According to MACE-MPA-0 (machine-learned potential), HfPdCdAl [F-43m] has a volume of 18 Å³ per atom.
At the SG4 level, CaLaPTe [R3m] shows a volume of 29 Å³ per atom.
According to r2SCAN, Sr2MgO2I2 [C2/m] has a volume of 25 Å³ per atom.
According to MACE-MPA-0+D3(BJ) (machine-learned potential), KLiCd3O4 [Cm] has a volume of 15 Å³ per atom.
At the HSE12 level, Cu2Cr3VS8 [R-3m] shows a volume of 17 Å³ per atom.
According to PBEsol, LiZrPtGa [F-43m] has a volume of 15 Å³ per atom.
According to PBEsol, PbSrTi2O6 [I-42m] (at 4 GPa) has a volume of 12 Å³ per atom.
At the r2SCAN+D3(BJ) level, C3H5N9 [P-1] shows a volume of 10 Å³ per atom. Experimentally, it has a volume of 9.92 Å³/atom (150 K, diffraction).
According to r2SCAN, Cs3FeO4 [I4/mmm] has a volume of 23 Å³ per atom.
At the PBEsol level, In5GaP3Sb3 [P3m1] shows a volume of 29 Å³ per atom.
According to PBEsol, BiVSe4 [Pnna] has a volume of 23 Å³ per atom.
According to PBEsol, BiNi2GaO6 [R3] has a volume of 10 Å³ per atom.
According to r2SCAN, Sn4SSeTe2 [Cmmm] has a volume of 29 Å³ per atom.
According to r2SCAN, Mn2Fe3Zn3 [Pmmm] has a volume of 13 Å³ per atom.
At the LDA level, Cu3In2Sn3 [R-3m] shows a volume of 20 Å³ per atom.
At the PBEsol level, Au2Pb3 [P63/mmc] shows a volume of 26 Å³ per atom.
At the r2SCAN+D3(BJ)-ATM level, Sn2SSe3 [Cm] (Cm ordering, 46% unlike pairs) shows a volume of 32 Å³ per atom.
At the OFR2 level, BaCdCu2P2 [P-3m1] shows a volume of 19 Å³ per atom.
At the PBEsol level, Ti3AlN [Pm-3m] (under biaxial strain of +3% in the (111) plane) shows a volume of 14 Å³ per atom.
At the rVV10 level, HfVSeTe3 [Pm] shows a volume of 28 Å³ per atom.
According to HSE06, ZrAgAl [P-62m] has a volume of 19 Å³ per atom.
At the r2SCAN level, CuGa4AlTe8 [P-42m] (-1.5% [001] uniaxial strain) shows a volume of 30 Å³ per atom.
According to r2SCAN, ZrPt5Co2 [I4/mmm] (in the ferromagnetic phase) has a volume of 15 Å³ per atom.
According to PBEsol, Ca2Sr2SiGe [P-4m2] has a volume of 33 Å³ per atom.
According to HSE06+D3(BJ), C23H25NO4 [P-1] (at 2 GPa) (remark: doubtful: the cell isn't fully relaxed) has a volume of 8 Å³ per atom. As measured, C23H25NO4 (P-1) at ambient pressure has a volume of 9.66 Å³/atom (173 K, diffraction).
At the PBEsol level, FePdAs [P4/nmm] shows a volume of 14 Å³ per atom.
According to r2SCAN+D3(BJ), C14H8ClNO2 [P212121] (at 1.5 GPa) has a volume of 9 Å³ per atom. Experimentally, C14H8ClNO2 (P212121) at ambient pressure has a volume of 10.99 Å³/atom (294 K, diffraction).
According to MACE-MPA-0 (machine-learned potential), Pd5Bi [Cmme] has a volume of 17 Å³ per atom.
At the Stillinger-Weber (force field) level, Cd6ZnS2Se5 [R3m] (-3.6% biaxial strain in the (0001) plane) shows a volume of 25 Å³ per atom.
At the BEEF-vdW level, barium cuprate [Cmmm] (+1.6% [010] uniaxial strain) shows a volume of 16 Å³ per atom.
At the r2SCAN+rVV10 level, YTaGe [P4/nmm] shows a volume of 21 Å³ per atom.
At the r2SCAN level, Cs3KRb2O6 [Imm2] shows a volume of 24 Å³ per atom.